Simulation summary

triclinic C10H16N2O8Pd (space group P1, No. 1), at a pressure of 1.5 GPa | rVV10 | lattice parameter a: 4.724 Å | lattice parameter b: 5.042 Å | unit cell dimension c: 13.21 Å | ρ: 2.223 g cm⁻³ | mean nearest-neighbour distance: 1.148 Å | minimum first-shell distance around C: 1.095 Å; vs expt.: C10H16N2O8Pd (P1): a = 4.886, b = 5.16, c = 13.365 Å (single crystal, 200 K, single-crystal X-ray diffraction, on the paper's own axes)
Cu2CrGaO4 (space group P-3m1), spins parallel | GGA-PBEsol | lattice parameter a: 2.969 Å | unit cell dimension c: 11.37 Å | ρ: 5.985 g cm⁻³ | mean nearest-neighbour distance: 1.873 Å
CaCu2ZrS4 (space group I222), at 3 GPa | r²SCAN | lattice parameter a: 6.196 Å | lattice parameter b: 6.721 Å | unit cell dimension c: 7.475 Å | ρ: 4.125 g cm⁻³ | mean nearest-neighbour distance: 2.336 Å | mean Zr-site bond distance (CN = 4): 2.421 Å
triclinic BiSe2 (space group P-1, No. 2) | rVV10 | lattice parameter a: 4.252 Å | lattice parameter b: 5.926 Å | unit cell dimension c: 7.901 Å | ρ: 6.612 g cm⁻³ | mean nearest-neighbour distance: 2.676 Å | minimum first-shell distance around Bi: 2.785 Å
rhombohedral Au6Al (space group R-3, No. 148), at a pressure of 10 GPa | r²SCAN | lattice parameter a: 11.75 Å | unit cell dimension c: 2.865 Å | ρ: 17.59 g cm⁻³ | mean nearest-neighbour distance: 2.595 Å | minimum first-shell distance around Au: 2.595 Å | maximum first-shell Au–neighbour separation r_max: 2.926 Å
orthorhombic WMoO5 (space group Amm2, No. 38), at a pressure of 2 GPa | r²SCAN | lattice parameter a: 3.780 Å | lattice parameter b: 3.736 Å | unit cell dimension c: 12.97 Å | ρ: 6.522 g cm⁻³ | mean nearest-neighbour distance: 1.894 Å | mean W-site bond distance (CN = 6): 1.940 Å
cubic MgFeIr2 (space group Fm-3m, No. 225) | GGA-PBEsol | lattice parameter a: 6.032 Å | ρ: 14.06 g cm⁻³ | mean nearest-neighbour distance: 2.612 Å
SbGaO2Se (space group P4mm) | HSE | lattice parameter a: 3.750 Å | unit cell dimension c: 5.822 Å | ρ: 6.135 g cm⁻³ | mean nearest-neighbour distance: 2.129 Å | minimum first-shell distance around Ga: 2.012 Å | maximum first-shell Ga–neighbour separation r_max: 2.012 Å
orthorhombic ordered Sr0.5Ca0.5MgZnGe2 (space group C222, No. 21), +1% [001] uniaxial strain | r²SCAN | lattice parameter a: 6.136 Å | lattice parameter b: 11.09 Å | unit cell dimension c: 6.223 Å | ρ: 4.685 g cm⁻³ | mean nearest-neighbour distance: 2.738 Å | minimum first-shell distance around Ca: 3.319 Å
cubic Ba2MnMoO6 (space group Fm-3m, No. 225), at a pressure of 10 GPa | GGA-PBEsol (remark: doubtful) | lattice parameter a: 7.742 Å | ρ: 7.466 g cm⁻³ | mean nearest-neighbour distance: 2.084 Å | mean Mn-site bond distance (CN = 6): 1.916 Å; vs expt.: Ba2MnMoO6 (Fm-3m) at ambient pressure: a = 8.163 Å (1.5 K, high-resolution neutron powder diffraction)
chalcopyrite CuAlSe2 (space group I-42d, No. 122), -1% [001] uniaxial strain | HSE | lattice parameter a: 5.653 Å | unit cell dimension c: 10.92 Å | ρ: 4.727 g cm⁻³ | mean nearest-neighbour distance: 2.409 Å | minimum first-shell distance around Cu: 2.445 Å | maximum first-shell Cu–neighbour separation r_max: 2.445 Å; vs expt.: unstrained CuAlSe2 (chalcopyrite, I-42d): a = 5.617, c = 10.92 Å (298 K), density = 4.7 g/cm³
TiSnPtSe6 (space group P3m1), +1% uniaxial strain along [1-100] | r²SCAN+D3(BJ) | lattice parameter a: 3.731 Å | unit cell dimension c: 17.52 Å | ρ: 6.611 g cm⁻³ | mean nearest-neighbour distance: 2.592 Å | minimum first-shell distance around Ti: 2.586 Å | maximum first-shell Ti–neighbour separation r_max: 2.602 Å
trigonal CoNi3SiGe (space group P3m1, No. 156), at a pressure of 9 GPa | r²SCAN | lattice parameter a: 3.862 Å | unit cell dimension c: 4.910 Å | ρ: 8.792 g cm⁻³ | mean nearest-neighbour distance: 2.296 Å | minimum first-shell distance around Co: 2.414 Å | maximum first-shell Co–neighbour separation r_max: 2.598 Å
In4NAs3 (space group Pmm2) | r²SCAN | lattice parameter a: 4.115 Å | lattice parameter b: 8.327 Å | unit cell dimension c: 5.758 Å | ρ: 5.875 g cm⁻³ | mean nearest-neighbour distance: 2.413 Å
Pb4CdSe5 (space group Immm) | HSE | lattice parameter a: 4.271 Å | lattice parameter b: 6.130 Å | unit cell dimension c: 21.46 Å | ρ: 7.898 g cm⁻³ | mean nearest-neighbour distance: 2.963 Å
trigonal Pt3TeS3Se2 (space group P3m1, No. 156), ε_biax = -2% in the (0001) plane | r²SCAN+D3(BJ) | lattice parameter a: 3.625 Å | unit cell dimension c: 15.95 Å | ρ: 8.845 g cm⁻³ | mean nearest-neighbour distance: 2.456 Å | minimum first-shell distance around Pt: 2.416 Å | maximum first-shell Pt–neighbour separation r_max: 2.601 Å
AgNCO (space group P21/m) | r²SCAN+D3(BJ) | lattice parameter a: 3.295 Å | lattice parameter b: 6.150 Å | unit cell dimension c: 5.610 Å | ρ: 4.384 g cm⁻³ | mean nearest-neighbour distance: 1.422 Å; vs expt.: a = 5.474, b = 6.378, c = 3.417 Å (neutron powder diffraction, on the paper's own axes), density = 4.09 g/cm³ (cyanate)
C3I3As3 (space group R-3c), at 3 GPa | HSE06+D3 | lattice parameter a: 8.964 Å | unit cell dimension c: 19.88 Å | ρ: 4.620 g cm⁻³ | mean nearest-neighbour distance: 1.917 Å | mean As-site bond distance (CN = 2): 1.833 Å
orthorhombic PbMgSe2 (space group Pmc21, No. 26) | HSE | lattice parameter a: 4.300 Å | lattice parameter b: 9.121 Å | unit cell dimension c: 6.453 Å | ρ: 5.111 g cm⁻³ | mean nearest-neighbour distance: 2.646 Å
orthorhombic ordered Si1.5Ge0.5C (space group Cmc21, No. 36) | HSE | lattice parameter a: 10.02 Å | lattice parameter b: 5.763 Å | unit cell dimension c: 5.449 Å | ρ: 3.821 g cm⁻³ | mean nearest-neighbour distance: 1.985 Å | minimum first-shell distance around C: 1.914 Å
trigonal La3BiSe2 (space group P-3m1, No. 164), ε_biax = +0.5% in the (0001) plane | r²SCAN | lattice parameter a: 4.480 Å | unit cell dimension c: 10.78 Å | ρ: 6.945 g cm⁻³ | mean nearest-neighbour distance: 3.124 Å | minimum first-shell distance around Bi: 3.260 Å | maximum first-shell Bi–neighbour separation r_max: 3.260 Å
Nb7Sn (space group I4/mmm) | r²SCAN | lattice parameter a: 4.693 Å | unit cell dimension c: 13.43 Å | ρ: 8.634 g cm⁻³ | mean nearest-neighbour distance: 2.845 Å | minimum first-shell distance around Nb: 2.813 Å | maximum first-shell Nb–neighbour separation r_max: 3.550 Å
trigonal La2GeBr2 (space group P-3m1, No. 164) | HSE06+D3 | lattice parameter a: 4.409 Å | unit cell dimension c: 10.09 Å | ρ: 4.987 g cm⁻³ | mean nearest-neighbour distance: 3.071 Å | minimum first-shell distance around Br: 3.091 Å | maximum first-shell Br–neighbour separation r_max: 3.091 Å
In4SiS4 (space group Cc), -2% uniaxial strain along [010] | GGA-PBEsol | lattice parameter a: 13.73 Å | lattice parameter b: 10.63 Å | unit cell dimension c: 6.642 Å | ρ: 4.663 g cm⁻³ | mean nearest-neighbour distance: 2.441 Å | minimum first-shell distance around In: 2.746 Å
monoclinic PdTeO3 (space group P21/m, No. 11) | r²SCAN+rVV10 | lattice parameter a: 3.883 Å | lattice parameter b: 6.236 Å | unit cell dimension c: 6.383 Å | ρ: 6.215 g cm⁻³ | mean nearest-neighbour distance: 1.931 Å | angle β between the conventional lattice vectors a and c: 102.8 deg
Cu2InGaS4 (space group I-42m), at 6 GPa | HSE | lattice parameter a: 5.328 Å | unit cell dimension c: 10.60 Å | ρ: 4.855 g cm⁻³ | mean nearest-neighbour distance: 2.280 Å | minimum first-shell distance around Cu: 2.266 Å | maximum first-shell Cu–neighbour separation r_max: 2.266 Å
orthorhombic ordered Ga0.8Al0.2P0.4As0.6 (space group Imm2, No. 44) | r²SCAN | lattice parameter a: 3.950 Å | lattice parameter b: 3.951 Å | unit cell dimension c: 27.86 Å | ρ: 4.525 g cm⁻³ | mean nearest-neighbour distance: 2.411 Å | minimum first-shell distance around Ga: 2.382 Å
trigonal ordered Hg0.75Zn0.25S0.5Te0.5 (space group P3m1, No. 156) | r²SCAN | lattice parameter a: 4.335 Å | unit cell dimension c: 14.26 Å | ρ: 7.059 g cm⁻³ | mean nearest-neighbour distance: 2.554 Å | minimum first-shell distance around Te: 2.656 Å | maximum first-shell Te–neighbour separation r_max: 2.819 Å
orthorhombic La2Pt8P (space group Amm2, No. 38), +2.4% [100] uniaxial strain | r²SCAN | lattice parameter a: 4.383 Å | lattice parameter b: 17.45 Å | unit cell dimension c: 5.408 Å | ρ: 15.01 g cm⁻³ | mean nearest-neighbour distance: 2.573 Å | minimum first-shell distance around P: 2.223 Å
tetragonal WPt5 (space group P4/mmm, No. 123), at a pressure of 4 GPa | r²SCAN | lattice parameter a: 2.751 Å | unit cell dimension c: 12.02 Å | ρ: 21.17 g cm⁻³ | mean nearest-neighbour distance: 2.741 Å | minimum first-shell distance around Pt: 2.732 Å | maximum first-shell Pt–neighbour separation r_max: 2.854 Å
orthorhombic IrRu5 (space group Cmmm, No. 65), at a pressure of 3 GPa | r²SCAN | lattice parameter a: 3.790 Å | lattice parameter b: 11.36 Å | unit cell dimension c: 3.789 Å | ρ: 14.20 g cm⁻³ | mean nearest-neighbour distance: 2.669 Å | minimum first-shell distance around Ru: 2.664 Å
triclinic C4H5IN2O (space group P-1, No. 2), ε_biax = -1.5% in the (010) plane | HSE06+D3 | lattice parameter a: 6.167 Å | lattice parameter b: 7.375 Å | unit cell dimension c: 7.633 Å | ρ: 2.376 g cm⁻³ | mean nearest-neighbour distance: 1.239 Å | minimum first-shell distance around O: 1.341 Å; vs expt.: C4H5IN2O (P-1): a = 6.526, b = 7.349, c = 7.64 Å (single crystal, 293 K, single-crystal diffraction, on the paper's own axes)